| Formula | Symmetry | System | Method | Remark | Result | expt. |
|---|---|---|---|---|---|---|
| orthorhombic Ge<sub>2</sub>NiPd | Pmn2<sub>1</sub>, orthorhombic | (100) surface, 14.3 Å film | DFT-r2SCAN | - | density of states within about 0.2 eV of the Fermi level 0.386 states/eV per atom | - |
| Si4GeC3 | P-43m | N substituting for C, 1 in 12 | PET-OMat-S (machine-learned potential) | - | substitution energy -0.60 eV | - |
| rhombohedral silver indium ditelluride | R3m, rhombohedral | (11-20) surface, 6.6 Å film | revPBE | - | electron affinity 4.28 eV | - |
| AgSc | - | (110)-oriented film, about 10 Å thick, with Mg for the outermost Sc | r2SCAN+rVV10 | - | work function 3.86 eV | - |
| Hf3ZrN4 | P4/mmm | neutral N vacancy (next to 5 Hf and 1 Zr), 32-atom cell | DFT-r2SCAN | - | density of states within about 0.4 eV of the Fermi level 0.297 states/eV per atom | - |
| orthorhombic MoSSe<sub>3</sub>W | Pmn2<sub>1</sub>, orthorhombic | - | rVV10 | - | lattice constant a 3.318 Å; lattice constant b 5.746 Å; lattice constant c 13.01 Å | - |
| SiO2 | P21 | (100) surface, 4.4 Å film | PBE0@PBE | - | theoretical smallest direct gap 7.996 eV | bulk SiO2 (P42/mnm): optical gap 8.75 eV (single crystal, 290 K, optical absorption threshold) |
| monoclinic S<sub>3</sub>Sb<sub>4</sub>Te<sub>3</sub> | C2/m, monoclinic | nanosheet, 1 layer | PBE+D3(BJ) | - | formation energy -0.14 eV/atom | - |
| cubic LiPd<sub>2</sub>Sn | Fm-3m, cubic | (110) surface, 4.5 Å film | DFT-r2SCAN | doubtful: it includes the strain energy of another functional's geometry | surface energy 0.93 J/m2 | - |
| CdZnTe2 | P3m1 | - | DFT-PBE | - | formation energy -0.43 eV/atom | - |
| Rb2Cd8AsP5 | P2/m | - | SevenNet-l3i5 (machine-learned potential) | - | transverse speed of sound in a polycrystal 1.758 km/s; elastic Debye temperature 195.2 K | - |
| tetragonal CdHgTe<sub>2</sub> | P-4m2, tetragonal | Al<sub>Hg</sub> defect, 12.5% Al | DFT-PBE | - | theoretical gap between filled and empty levels 0.000 eV | - |
| trigonal AlInN<sub>2</sub> | P3m1, trigonal | (11-20) surface, 8.3 Å film | HSE06@PBE | - | theoretical smallest direct gap 2.100 eV | Al0.5In0.5N (alloy, wurtzite, P63mc): optical gap 2.56 eV (film, sputtered on sapphire, degenerate n-type 10^20-10^21 cm-3, Burstein-Moss shifted) |
| rhombohedral HfSe<sub>4</sub>Zr | R-3m, rhombohedral | - | DFT-PBE | - | formation energy -1.01 eV/atom | - |
| orthorhombic AsNbPTa | Imm2, orthorhombic | - | DFT-PBE | doubtful: it includes the strain energy of another functional's geometry | formation energy -0.79 eV/atom | - |
| IrRu<sub>2</sub> | - | (0001)-oriented film, about 13 Å thick ({111} on the underlying cubic axes), with Fe for the outermost Ru | revPBE | - | density of states within about 0.2 eV of the Fermi level 1.200 states/eV per atom; spin polarisation near the Fermi level -30.67 %; largest spin moment on one atom 2.783 μB | - |
| body-centered cubic molybdenum | - | (110) surface, 15.6 Å film | DFT-PBE | - | density of states within about 0.2 eV of the Fermi level 0.791 states/eV per atom | - |
| monoclinic potassium hexabromostannate(IV) | - | Se<sub>Br</sub> defect (site 3 of 3), 8.33% Se | HSE06@PBE | doubtful: the cells may differ in a second way, such as a distortion that only some of them made, so their differences needn't come from the stated change | theoretical widest gap near the Fermi level 2.116 eV; theoretical gap between filled and empty levels 1.488 eV | - |
| CdCl2-type cobaltous chloride | - | nanosheet, 4 layers | rev-vdW-DF2 | - | ionization energy 6.38 eV | - |
| rhombohedral germanium(II) telluride | - | neutral Ge<sub>Te</sub> defect, under +1.6% of biaxial strain in the (0001) plane, 32-atom cell, Ge-rich | SevenNet-0 (machine-learned potential) | - | formation energy 0.82 eV | - |
| tetragonal Cl<sub>3</sub>K<sub>2</sub>Rb | I4/mmm, tetragonal | Br<sub>Cl</sub> defect (next to 2 K and 4 Rb), 1 in 15 | DFT-r2SCAN | - | theoretical widest gap near the Fermi level 5.611 eV; theoretical gap between filled and empty levels 5.611 eV | - |
| rock-salt gallium mononitride | Fm-3m, cubic | (001) surface, 8.4 Å film | DFT-r2SCAN | - | electron affinity 4.04 eV | GaN (wurtzite, P63mc): electron affinity 4.1 eV (298 K) |
| monoclinic BaS<sub>3</sub>Se | P2<sub>1</sub>/m, monoclinic | (001) surface, 20.4 Å film | RPBE | - | ionization energy 4.84 eV | - |
| monoclinic LiNaNbO<sub>6</sub>Ta | C2, monoclinic | neutral v<sub>O</sub> defect (site 1 of 3), 30-atom cell, from the pure elements | SevenNet-l3i5 (machine-learned potential) | - | formation energy 5.73 eV | - |
| tetragonal La<sub>2</sub>MgNi<sub>2</sub> | P4/mbm, tetragonal | Zn<sub>Ni</sub> defect, 25% Zn | DFT-PBEsol | - | density of states within about 0.4 eV of the Fermi level 0.780 states/eV per atom | - |
| trigonal Mo<sub>3</sub>N<sub>4</sub>W | P-3m1, trigonal | Bi<sub>W</sub> defect, 1 in 4 | DFT-PBE | - | density of states within about 0.4 eV of the Fermi level 0.413 states/eV per atom | - |
| antifluorite dipotassium telluride | - | - | rSCAN | - | theoretical smallest direct gap 2.537 eV | - |
| cubic yttrium(III) phosphide | Fm-3m, cubic | (001) surface, 11.2 Å film | DFT-r2SCAN | - | surface energy 0.81 J/m2 | - |
| monoclinic Co<sub>6</sub>Ru | C2/m, monoclinic | - | DFT-PBEsol | - | density of states within about 0.4 eV of the Fermi level 1.474 states/eV per atom; spin polarisation near the Fermi level -20.74 %; largest spin moment on one atom 1.557 μB | - |
| Ga2TeSe | R3m | - | PBEsol+D3 | doubtful: it includes the strain energy of another functional's geometry | formation energy -0.43 eV/atom | - |
| tetragonal Hg<sub>2</sub>Sr<sub>3</sub> | P4/mbm, tetragonal | - | MACE-MPA-0 (machine-learned potential) | - | formation energy -0.45 eV/atom | - |
| β-zirconium(II) iodide | - | nanosheet, 1 layer | r2SCAN+rVV10 | - | electron affinity 3.80 eV | - |